{"compound": "GeSi6C7", "space_group": "R3m, no. 160", "method": "DFT (PBEsol)", "ΔEf [eV per atom]": -0.18}
{"compound": "rock-salt TiC", "space_group": "Fm-3m", "method": "DFT (PBEsol)", "ΔEf [eV per atom]": -0.93, "expt.": "formation enthalpy = -179.6 kJ/mol (B1, 298 K)"}
{"compound": "Hg2WO4", "space_group": "I4/mmm, no. 139", "system": "on the lattice of Hg2CrO4", "method": "r2SCAN meta-GGA", "DOS near EF (about ±0.2 eV) [states/eV per atom]": 0.316}
{"compound": "LiSbSe2", "space_group": "Cm, no. 8", "method": "DFT (PBE)", "ΔEf [eV per atom]": -0.63}
{"compound": "TiN", "space_group": "F-43m", "method": "MEAM (force field)", "volume per atom [Å³/atom]": 9.0, "expt.": "TiN (Fm-3m): volume = 9.49 Å³/atom (diffraction)"}
{"compound": "orthorhombic SrHfO3", "space_group": "Pnma, no. 62", "method": "DFT (PBEsol)", "volume per atom [Å³/atom]": 13.4}
{"compound": "cubic BaSnO3", "space_group": "Pm-3m", "method": "r2SCAN meta-GGA", "remark": "doubtful: two programs disagree under PBEsol", "compression modulus [GPa]": 158, "expt.": "bulk modulus = 176 GPa (cubic perovskite, powder, 300 K, high-pressure synchrotron x-ray diffraction)"}
{"compound": "Sr2PbGeO6", "space_group": "P4/mmm, no. 123", "method": "revPBE", "remark": "doubtful: it includes the strain energy of another functional's geometry", "ΔEf [eV per atom]": -1.64}
{"compound": "TaNb3N4", "space_group": "Pmm2", "method": "GW (G0W0 from PBE)", "computed energy band gap [eV]": 0.68}
{"compound": "Nb2CS MAX phase", "method": "DFT (PBEsol)", "remark": "doubtful", "DOS near EF (about ±0.2 eV) [states/eV per atom]": 0.417}
{"compound": "Ti2RuFeO6", "space_group": "R3", "method": "CHGNet 0.3.0 (machine-learned potential)", "minimum optical phonon frequency ω_min at the Γ point (imaginary modes negative) [cm⁻¹]": 73.01}
{"compound": "RuW2NbO8", "space_group": "Cmmm, no. 65", "method": "r2SCAN meta-GGA", "remark": "doubtful: it includes the strain energy of another functional's geometry", "ΔEf [eV per atom]": -2.14}
{"compound": "MnGeO3", "space_group": "R3c", "method": "rigid-ion Morse (force field)", "remark": "doubtful; without LO-TO splitting", "ω_max(Γ) [cm⁻¹]": 939}
{"compound": "Sn2SiGeSe8", "system": "2D slab, +2.4% biaxial strain in its plane", "method": "DFT (PBE)", "E_vac − E_VBM [eV]": 5.96}
{"compound": "SbFeO3", "space_group": "R3m, no. 160", "system": "-0.75% uniaxial strain along [0001]", "method": "r2SCAN meta-GGA", "strain averaged over the two transverse directions [%]": 0.091}
{"compound": "BiSbTe3", "system": "2D slab, +1% biaxial strain in its plane", "method": "HSE06@PBE", "remark": "doubtful", "E_vac − E_CBM [eV]": 4.28}
{"compound": "TeSe5", "space_group": "C2, no. 5", "system": "at 3 GPa", "method": "DFT (PBE)", "remark": "without LO-TO splitting", "ω_max(Γ) [cm⁻¹]": 204}
{"compound": "B4 MgS", "method": "DFT (PBEsol)", "isotropic shear modulus μ (Hill approximation) [GPa]": 16.85, "E_VRH [GPa]": 45.90, "C11 [GPa]": 81.03, "C12 [GPa]": 48.01, "C13 [GPa]": 43.43}
{"compound": "L12 Ni3Al", "method": "r2SCAN meta-GGA", "DOS near EF (about ±0.2 eV) [states/eV per atom]": 0.582, "mean Fermi speed [10⁵ m/s]": 3.109, "spin polarization near the Fermi level [%]": -63.94, "max. atomic spin moment ms [Bohr magnetons]": 0.330, "expt.": "ordered moment = 0.075 μB (cubic Cu3Au type (L1_2), for Ni, magnetisation)"}
{"compound": "BaSrTi2O6", "space_group": "Fm-3m, no. 225", "method": "DFT (PBEsol)", "remark": "doubtful: it includes the strain energy of another functional's geometry", "ΔEf [eV per atom]": -3.20}
{"compound": "ordered Hg0.5Zn0.5S", "space_group": "P3m1, no. 156", "method": "PET-OMat-S+D3(BJ) (machine-learned potential)", "isotropic shear modulus μ (Hill approximation) [GPa]": 21.10, "E_VRH [GPa]": 56.92, "C11 [GPa]": 84.22, "C12 [GPa]": 46.95, "C13 [GPa]": 46.83, "C33 [GPa]": 124.3}
{"compound": "Hf2ZrSe6", "system": "sheet, -3% biaxial strain in its plane", "method": "DFT (PBEsol)", "average nearest-neighbor distance ⟨dNN⟩ [Å]": 2.641, "vertical distance between the top and bottom atoms [Å]": 3.263, "shortest Se–neighbor distance in the first coordination shell [Å]": 2.639, "maximum distance from Se to its first-shell neighbors [Å]": 2.659}
{"compound": "GeSiCSn", "space_group": "P3m1, no. 156", "system": "+3.6% uniaxial strain along [0001], other dimensions held", "method": "MACE-MPA-0 (machine-learned potential)", "elastic strain energy [meV atom⁻¹]": 10.74, "applied uniaxial stress (σ > 0 for tension) [GPa]": 4.606}
{"compound": "AgIn2N", "space_group": "P4/mmm, no. 123", "system": "on the lattice of AgLi2N", "method": "DFT (PBE)", "computed energy band gap [eV]": 0.00}